{"compound": "orthorhombic K1 O6 Ti2 Y1", "space_group": "Pmc21, orthorhombic", "method": "r2SCAN+U", "volume [Å³/atom]": 12}
{"compound": "CaCdMn2O6", "space_group": "Pmn21", "method": "r2SCAN meta-GGA", "volume [Å³/atom]": 10}
{"compound": "tetragonal Mn1 Rh1 Sb1", "space_group": "P4/nmm, tetragonal", "method": "DFT (PBE)", "volume [Å³/atom]": 18, "measured": "Mn1 Rh1 Sb1 (F-43m): volume = 19.34 Å³/atom (diffraction)"}
{"compound": "monoclinic Au1 La1 N1", "space_group": "C2/m, monoclinic", "method": "r2SCAN+rVV10", "volume [Å³/atom]": 20}
{"compound": "cotunnite-type PbBr2", "method": "r2SCAN+rVV10", "volume [Å³/atom]": 30, "measured": "volume = 30.32 Å³/atom (diffraction)"}
{"compound": "tetragonal Al3 Ga2 V11", "space_group": "P-4m2, tetragonal", "method": "DFT (PBE)", "volume [Å³/atom]": 14}
{"compound": "monoclinic Ag2 C2 K1 Na1 O6", "space_group": "Cm, monoclinic", "method": "r2SCAN meta-GGA", "volume [Å³/atom]": 14}
{"compound": "ScTa4C3F", "space_group": "P-3m1", "method": "r2SCAN+rVV10", "volume [Å³/atom]": 13}
{"compound": "LiLuMo2O8", "space_group": "I-4m2", "method": "r2SCANh", "volume [Å³/atom]": 13}
{"compound": "double perovskite La2MgTiO6", "method": "DFT (PBE)", "volume [Å³/atom]": 12, "measured": "volume = 12.10 Å³/atom (diffraction)"}
{"compound": "cubic SrF2", "method": "HSE06 hybrid DFT", "volume [Å³/atom]": 16, "measured": "volume = 15.54 Å³/atom (diffraction)"}
{"compound": "monoclinic Au3 Bi1 I6", "space_group": "C2/m, monoclinic", "method": "r2SCAN+rVV10", "volume [Å³/atom]": 37}
{"compound": "monoclinic Cr1 O6 U1", "space_group": "C2/c, monoclinic", "method": "r2SCAN+U", "volume [Å³/atom]": 18}
{"compound": "trigonal As2 Ni1 Sc1", "space_group": "P-3m1, trigonal", "method": "r2SCAN meta-GGA", "volume [Å³/atom]": 17}
{"compound": "N3S4Br", "space_group": "P21/m", "method": "r2SCAN+D4", "volume [Å³/atom]": 23}
{"compound": "MgRhIn", "space_group": "Pmmm", "method": "DFT (PBE)", "volume [Å³/atom]": 21}
{"compound": "cubic Li1 O4 V3", "space_group": "Pm-3m, cubic", "method": "r2SCAN+U", "volume [Å³/atom]": 9}
{"compound": "rhombohedral Gd3 Ni2", "space_group": "R-3, rhombohedral", "method": "r2SCAN meta-GGA", "volume [Å³/atom]": 23, "measured": "Gd3 Ni2 (C2/m): volume = 23.18 Å³/atom (293 K, diffraction)"}
{"compound": "hexagonal Au1 Li1 Sn1", "space_group": "P63/mmc, hexagonal", "method": "r2SCAN meta-GGA", "volume [Å³/atom]": 19, "measured": "volume = 19.01 Å³/atom (diffraction)"}
{"compound": "monoclinic Fe1 K1 O8 Se2", "space_group": "C2/m, monoclinic", "method": "r2SCAN+U", "volume [Å³/atom]": 15}
{"compound": "trigonal Al1 Co1 Ni1 Si2", "space_group": "P3m1, trigonal", "method": "r2SCAN meta-GGA", "volume [Å³/atom]": 12}
{"compound": "stannite Cu2MnSnSe4", "space_group": "I-42m", "method": "r2SCAN+rVV10", "volume [Å³/atom]": 23}
{"compound": "monoclinic Li2 S3 Sn1", "space_group": "C2/m, monoclinic", "method": "r2SCAN meta-GGA", "volume [Å³/atom]": 18, "measured": "Li2 S3 Sn1 (C2/c): volume = 18.06 Å³/atom (296 K, diffraction)"}
{"compound": "monoclinic Cl6 O1 V2", "space_group": "C2/m, monoclinic", "method": "r2SCAN+U+rVV10", "volume [Å³/atom]": 21}
{"compound": "tetragonal As2 Na1 Ru2", "space_group": "I4/mmm, tetragonal", "system": "ISPIN = 1", "method": "r2SCAN meta-GGA", "volume [Å³/atom]": 18}
{"compound": "hexagonal Ga3 Li1 Ti5", "space_group": "P63/mcm, hexagonal", "method": "r2SCAN meta-GGA", "volume [Å³/atom]": 16}
{"compound": "HgHfF6", "space_group": "P-31c", "method": "HSE06 hybrid DFT", "volume [Å³/atom]": 18}
{"compound": "Mg8Zr2As3Se7", "space_group": "R-3m", "method": "DFT-LDA", "volume [Å³/atom]": 20}
{"compound": "orthorhombic Ir2 Ni3 Sb3 Sr1", "space_group": "Cmcm, orthorhombic", "method": "r2SCAN meta-GGA", "volume [Å³/atom]": 19}
{"compound": "rhombohedral Eu1 F6 Si1", "space_group": "R-3m, rhombohedral", "method": "r2SCAN meta-GGA", "volume [Å³/atom]": 12}
{"compound": "orthorhombic Ba1 Mn3 O4", "space_group": "Pmn21, orthorhombic", "method": "PBE+U", "volume [Å³/atom]": 16}
{"compound": "monoclinic K2 Na1 O4 V1", "space_group": "P21/m, monoclinic", "method": "r2SCAN meta-GGA", "volume [Å³/atom]": 16}